Ge1 Te2 Zn1 (P3m1) by rev-vdW-DF2 -> direction-averaged hole mass m_h (harmonic mean) 0.407 m0, arithmetic mean of the Voigt and Reuss shear moduli 21.95 GPa, aggregate Young's modulus Y (VRH) 56.05 GPa, stiffness matrix element C11 80.66 GPa, stiffness matrix element C12 26.34 GPa
Ba2 Ca1 Sr1 Te4 (Cmmm) by PBEsol -> direction-averaged hole mass m_h (harmonic mean) 0.324 m0, arithmetic mean of the Voigt and Reuss shear moduli 19.80 GPa, aggregate Young's modulus Y (VRH) 49.87 GPa, highest phonon frequency at q = 0 for the cell used in the calculation 154.8 1/cm, enthalpy of mixing ΔH_mix from the Cmmm end members Ba₃CaTe₄ and Sr₃CaTe₄ 27.4 meV atom⁻¹, Hill-averaged Poisson ratio 0.259
K2 Pt1 S1 Se1 (C2/c) by r2SCAN (remark: doubtful: two programs disagree under PBEsol) -> direction-averaged hole mass m_h (harmonic mean) 1.523 m0
NaGeO6I (P312) by HSE06 (remark: doubtful) -> direction-averaged hole mass m_h (harmonic mean) 6.768 m0
In1 N2 Sc1 (P2/m) by LDA -> direction-averaged hole mass m_h (harmonic mean) 0.573 m0, arithmetic mean of the Voigt and Reuss shear moduli 120.7 GPa, aggregate Young's modulus Y (VRH) 304.2 GPa, Hill-averaged Poisson ratio 0.260, longitudinal wave velocity of the polycrystalline aggregate 7.411 km s⁻¹
Ag2 Hg1 I4 (P4̄2m) by GFN1-xTB (tight binding) -> direction-averaged hole mass m_h (harmonic mean) 0.969 m0
Ba1 Ca3 Se4 (Pm3̄m) by OFR2 -> direction-averaged hole mass m_h (harmonic mean) 0.445 m0
Al1 As4 Ga4 N1 (P1) by PBEsol -> direction-averaged hole mass m_h (harmonic mean) 0.120 m0, arithmetic mean of the Voigt and Reuss shear moduli 48.46 GPa, aggregate Young's modulus Y (VRH) 121.9 GPa, highest phonon frequency at q = 0 for the cell used in the calculation 608.4 1/cm, enthalpy of mixing ΔH_mix from the I4̄ end members Ga₄AlN₅ and Ga₄AlAs₅ 78.70 meV atom⁻¹, Hill-averaged Poisson ratio 0.258
Po3Se2S4 (P1) by HSE06+D3(BJ) -> direction-averaged hole mass m_h (harmonic mean) 0.218 m0, highest phonon frequency at q = 0 for the cell used in the calculation 456.1 1/cm, enthalpy of mixing ΔH_mix from the C2/m end members PoSe₂ and PoS₂ 7.795 meV atom⁻¹
half-Heusler YNiBi, at 4 gigapascals by LDA (remark: doubtful: the gap is so narrow that the bands may be inverted) -> direction-averaged hole mass m_h (harmonic mean) 0.224 m0 [expt.: YNiBi (F-43m) at ambient pressure: hole mass = 0.4 m_e (powder, 300 K, density-of-states mass from Seebeck and Hall data)]
Ba1 Ca1 O8 Y4 (F4̄3m) by PBEsol -> direction-averaged hole mass m_h (harmonic mean) 1.737 m0, arithmetic mean of the Voigt and Reuss shear moduli 39.34 GPa, aggregate Young's modulus Y (VRH) 106.0 GPa, highest phonon frequency at q = 0 for the cell used in the calculation 571.4 1/cm, enthalpy of mixing ΔH_mix from the Fd3̄m end members BaY₂O₄ and CaY₂O₄ 9.900 meV atom⁻¹, Hill-averaged Poisson ratio 0.347
MgZn4SSe4 (I-4m2) by LDA -> direction-averaged hole mass m_h (harmonic mean) 0.276 m0